DFT results

compound; space group; case; theory; remark; computed smallest direct gap [eV]; experimental value
rhombohedral ordered Mg3Sb1.5As0.5; R-3m; at a pressure of 2 GPa; r2SCAN; -; 0.624; -
HgCdS2; P63mc; +0.75% shear strain between [0001] and [11-20]; B3PW91; -; 1.345; -
monoclinic scandium sesquioxide; C2/m; [001] axis strained uniaxially by -1.2%; PBEsol; -; 3.876; unstrained Sc2O3 (Ia-3): band gap 6.0 eV (approximate)
trigonal ordered HgSe0.5Te0.5; P3m1; lattice parameters set to Cd2SeTe values; r2SCANh; doubtful: the k-mesh, or the interpolation on it, may be too coarse; 0.238; -
rhombohedral HfAl2BaO6; R32; -; PBEsol; -; 3.202; -
orthorhombic Ca2Cs2Cl5Br; Cmmm; -; LDA (VWN); -; 4.807; -
tetragonal Bi2LaO4Cl; P4/mmm; +0.75% [110]/[001] shear strain; PBE0@PBE; -; 3.418; unstrained Bi2LaO4Cl (P21/c): band gap 2.79 eV (powder, optical absorption edge)
rhombohedral HfAl2SrO6; R32; -; PBEsol; -; 3.837; -
monoclinic ordered Ge0.25Si0.75O2; C2; +1.6% biaxial strain parallel to (001); GW (G0W0@PBEsol); -; 8.239; -
monoclinic Zn3CdSe2Te2; Pm; -1.2% biaxial strain parallel to (001); BLYP+D3; -; 0.632; -
monoclinic GaZnS2Cl; P2/m; -; GLLB-SC; -; 1.962; -
SnBiSbS4; -; 2D form; HSEsol; -; 1.204; -